Simulation summary

| compound | symmetry | case | functional | result | expt. |
|---|---|---|---|---|---|
| Sc2FeCuCo4C2 | I4/mmm | - | rev-vdW-DF2 | N(E) within ~0.4 eV of EF 0.643 states/eV per atom | - |
| TaNb5Si4 | P4/m | - | r²SCAN+D3(BJ) | N(E) within ~0.4 eV of EF 0.516 states/eV per atom; mixing enthalpy with respect to P4/mbm Nb3Si2 and P4/mbm Ta3Si2 -11.72 meV/atom | - |
| pyrochlore Lu2V2O7 | - | - | AM05 | N(E) within ~0.4 eV of EF 0.484 states/eV per atom; degree of spin polarisation around EF 97.86 %; highest spin magnetic moment among all atomic sites 0.974 μ_B | ordered moment 0.97 μB (powder, for V, 5 K, SQUID saturation moment per V) |
| IrRh5Si4 | C2/m | - | r²SCAN+SOC | N(E) within ~0.4 eV of EF 0.238 states/eV per atom | - |
| Hf5ZrAuSn | Pmm2 | - | LDA | N(E) within ~0.4 eV of EF 0.849 states/eV per atom | - |
| Ti6HfNb2In3 | Cmmm | - | optB88-vdW | N(E) within ~0.4 eV of EF 1.206 states/eV per atom | - |
| HgBe2S2Te | P3m1 | - | r²SCAN | N(E) within ~0.4 eV of EF 0.251 states/eV per atom | - |
| Pt5In | C2/m | - | LDA | N(E) within ~0.4 eV of EF 0.922 states/eV per atom | - |
| TiMo3S5Se3 | P3m1 | - | optB86b-vdW | N(E) within ~0.4 eV of EF 0.527 states/eV per atom | - |
| Hf2ZrN2 | C2/m | - | vdW-DF2 | N(E) within ~0.4 eV of EF 0.404 states/eV per atom | - |
| CdPbGeO4 | Pmc2_1 | +0.8% biaxial strain parallel to (100) | GGA-PBEsol | N(E) within ~0.4 eV of EF 0.132 states/eV per atom; E_strain 0.506 meV/atom; average in-plane stress (σxx + σyy)/2 (tensile > 0) 0.774 GPa | - |
| Ta2V | P4/nmm | - | MS0 | N(E) within ~0.4 eV of EF 1.384 states/eV per atom | - |
| InAl5P4Sb2 | P3m1 | - | r²SCAN | N(E) within ~0.4 eV of EF 0.077 states/eV per atom | - |
| W3Mo6MnCr2 | Imm2 | - | GGA-PBEsol | N(E) within ~0.4 eV of EF 0.758 states/eV per atom; maximum zone-centre phonon frequency ω_max of the modelled cell 281.0 1/cm; mixing enthalpy with respect to F-43m WMo2Cr and F-43m WMo2Mn -4.019 meV/atom | - |
| Y6Ge3Se2S | C2/m | -0.75% biaxial strain in the (001) plane | HSE | N(E) within ~0.4 eV of EF 0.175 states/eV per atom; E_strain 1.252 meV/atom; average in-plane stress (σxx + σyy)/2 (tensile > 0) -1.046 GPa | - |
| Mg4CoPt3Sb4 | P-43m | - | GGA-PBEsol | N(E) within ~0.4 eV of EF 0.515 states/eV per atom; maximum zone-centre phonon frequency ω_max of the modelled cell 272.3 1/cm; mixing enthalpy with respect to F-43m MgCoSb and F-43m MgPtSb -7.487 meV/atom | - |
| VMo2TaS8 | Pmm2 | - | r²SCAN+rVV10+SOC | N(E) within ~0.4 eV of EF 0.462 states/eV per atom | - |
| BaSr2MgO | P4/mmm | - | LDA | N(E) within ~0.4 eV of EF 0.701 states/eV per atom; maximum zone-centre phonon frequency ω_max of the modelled cell 217.8 1/cm | - |
| SrRu2SiGe | I4mm | - | HISS | N(E) within ~0.4 eV of EF 0.159 states/eV per atom; mixing enthalpy with respect to I4/mmm SrRu2Ge2 and I4/mmm SrRu2Si2 -3.233 meV/atom | - |
| TaV5Se4 | Cmmm | - | vdW-DF-C09 | N(E) within ~0.4 eV of EF 0.834 states/eV per atom | - |
| CaMgRh2N2 | Fmmm | - | GGA-PBEsol | N(E) within ~0.4 eV of EF 0.400 states/eV per atom; G_Hill 49.24 GPa; Hill-averaged Young's modulus 131.1 GPa; maximum zone-centre phonon frequency ω_max of the modelled cell 897.0 1/cm; mixing enthalpy with respect to P42/mmc CaRhN and P42/mmc MgRhN 8.154 meV/atom; isotropic Poisson ratio (VRH) 0.331 | - |
| ZrNbAl2Ga2 | Imm2 | - | LDA | N(E) within ~0.4 eV of EF 0.364 states/eV per atom; mixing enthalpy with respect to F-43m ZrNbAl4 and F-43m ZrNbGa4 -37.63 meV/atom | - |
| FeS | P63/mmc | - | LDA | N(E) within ~0.4 eV of EF 1.162 states/eV per atom | - |
| Hf2SnNbSe8 | P3m1 | - | r²SCAN | N(E) within ~0.4 eV of EF 0.217 states/eV per atom | - |